Calculated properties

Q: What does r²SCAN give for ZrNi4Sb (space group F-43m) (+1.2% biaxial strain in the (001) plane)?
A: The DOS within ~0.2 eV of E_F is 0.325 states/eV per atom, the near-E_F spin polarization is -69.75 % and the maximum spin magnetic moment on a single atom is 0.321 μ_B.

Q: What does rVV10 give for C6H3I3 (space group P212121) (P = 6 GPa)?
A: The atomic volume is 15 A^3/atom.
In the lab, C6H3I3 (P212121) at ambient pressure shows a volume of 18.62 Å³/atom (161 K, diffraction).

Task: estimate the GGA-PBEsol result for BaOsF6 (space group R-3m).
Answer: atomic volume 15 A^3/atom

Q: What does GGA-PBEsol give for Hg3SeTe2 (space group Cm) (Cm order)?
A: The atomic volume is 33 A^3/atom.

Q: What does AM05 give for CsNa2As (space group Pmmn)?
A: The wavenumber of the lowest-lying optical phonon at the Brillouin zone centre (negative if imaginary) is 41.29 1/cm.

Q: What does rev-vdW-DF2 give for Sb8Se5STe6 (space group Cm) (uniaxial ε_[100] = +3%, ε_⊥ = 0)?
A: The calculated minimum direct band gap is 0.333 eV.

Task: estimate the HSE06+D3 result for GeIBr2 (space group C2/m).
Answer: calculated E_g 3.2 eV

Task: estimate the MS-B86bl result for hematite (ferric oxide) ([11-20]–[0001] shear strain: +3.38%).
Answer: total magnetic moment per atom 2.0 Bohr magnetons per atom
Measurements on unstrained Fe2O3 (α (hematite), R-3c) find a saturation moment per atom of 0.002 μB (in a saturating field, along perpendicular to [111], weak ferromagnetic moment of canted antiferromagnet).

Q: What does HSE06 give for ZnZrN2 (space group I41/amd)?
A: The m_e* is 0.37 m_e.

Q: What does r²SCAN give for YRh2P2 (space group P4/nmm)?
A: The DOS within ~0.2 eV of E_F is 0.472 states/eV per atom.

Q: What does HSE06 give for Ba4CuAuSb2 (space group P4/mmm) (fixed Ba4CuAuAs2 cell)?
A: The mean nearest-neighbor separation is 3.449 angstrom and the average distance from the Sb site to its 8 nearest neighbors is 3.450 angstrom.

Task: estimate the HISS result for Sm3S4 (space group I-43d).
Answer: total magnetic moment per atom 2.3 Bohr magnetons per atom